First-principles data

## MgScCu4 (No. 216), [111] axis strained uniaxially by +1%
LAK results
electronic density of states near the Fermi level (within about 0.2 eV): 0.482 states/eV per atom

## ordered AlP0.4As0.4Sb0.2 (No. 160), P = 1.5 GPa
hybrid DFT (HSE06) results
atomic volume: 23 Å³ per atom

## NiZn2Si (No. 119)
DFT (r2SCAN) results
atomic volume: 13 Å³ per atom

## V2O3 (Immm)
DFT (PBEsol) results
electron-phonon coupling parameter: 0.440
electronic mean free path ℓ at room temperature: 3.523 nm

## ZrSc2Pt3Pd3In3 (No. 44), +2% equibiaxial strain in (100), other strain components zero
DFT (PBEsol) results
electronic density of states near the Fermi level (within about 0.4 eV): 0.532 states/eV per atom
elastic strain energy: 14.03 meV per atom
average of the two in-plane principal stresses (tension taken as positive): 6.141 GPa

## LaGa2AlSb4 (No. 12)
DFT (r2SCAN) results
remark: without LO-TO splitting
highest optical phonon frequency at Γ: 244 cm⁻¹

## PbGe3 (No. 12)
DFT (LDA) results
electronic density of states near the Fermi level (within about 0.4 eV): 0.167 states/eV per atom
Hill-averaged shear modulus G_H: 34.65 GPa
polycrystalline Young's modulus (Hill): 86.32 GPa
maximum phonon frequency at Γ (simulation cell): 272.8 cm⁻¹
VRH Poisson's ratio: 0.245
longitudinal wave speed c_L in a polycrystal: 3.846 km s⁻¹

## W6AlGa2C3 (No. 8)
HSEsol results
calculated electronic band gap: 0.0 eV

## Y2SSe2 (No. 12)
DFT (r2SCAN) results
remark: doubtful
CBM effective mass: 0.43 m_0

## Y2VPt3 (No. 166)
DFT (PBEsol) results
remark: without LO-TO splitting
highest optical phonon frequency at Γ: 237 cm⁻¹

## AgHg2ScSe3S (Cm)
DFT (PBEsol) results
calculated electronic band gap: 0.6 eV

## half-Heusler ScPtBi
DFT (r2SCAN) results
lattice constant a: 6.494 Å
D_calc: 10.89 g cm⁻³
avg. NN distance r_NN: 2.812 Å
average distance from Bi to its 4 nearest neighbors: 2.812 Å

## Ga2BP3 (No. 36)
DFT (r2SCAN) results
average distance from B to its 4 nearest neighbors: 2.005 Å

## Ti4Pd3PtGe4 (No. 215)
hybrid DFT (HSE06) results
E_f: -0.8 eV atom⁻¹

## WP2 (C2/m), +3% biaxial strain in the (100) plane
DFT (PBEsol) results
atomic volume: 15 Å³ per atom
lab value: unstrained WP2 (C2/m): volume 14.60 Å³/atom (diffraction)

## In5PBi2Sb2 (R3m)
MACE-MPA-0 (machine-learned potential) results
lowest ω_opt(Γ) (< 0 if imaginary): 18.82 cm⁻¹